Calculated properties

[GGA-PBEsol] hexagonal ErSi2: largest single-site spin moment (m_max) = 2.369 Bohr magnetons
[LDA] Sn3C2Ge (space group I-4m2): incompressibility = 102 GPa
[PBE0@PBE] Bi3SbSeSTe4, isolated sheet (remark: doubtful): EA = 3.90 eV
[GGA-PBE] InTe, isolated sheet: calculated band gap Eg = 1.68 eV
[SCAN] NaCl-type SrO, at 20 GPa (remark: without LO-TO splitting): maximum zone-center phonon frequency (no LO-TO splitting) = 308 cm^-1 [expt.: SrO (Fm-3m) at ambient pressure: highest zone-centre phonon 227 cm⁻¹ (infrared dielectric response)]
[GGA-PBEsol] Sn4Ge3Si5 (space group Cm), +3% biaxial strain in the (100) plane, other dimensions held: energy relative to the unstrained structure = 19.00 meV atom⁻¹, average in-plane stress (tensile positive) = 3.647 GPa
[r²SCAN] Sc4GeAlC2 (space group P-6m2), +3% uniaxial strain along [0001]: mean density of states in a window of roughly ±0.2 eV centred on EF = 0.338 states/eV per atom
[HSEsol] GaInO3 (space group P63/mmc), on the lattice of ScInO3: calculated band gap Eg = 2.08 eV [expt.: unstrained GaInO3 (β-Ga2O3 type, C2/m): band gap 3.3 eV (approximate)]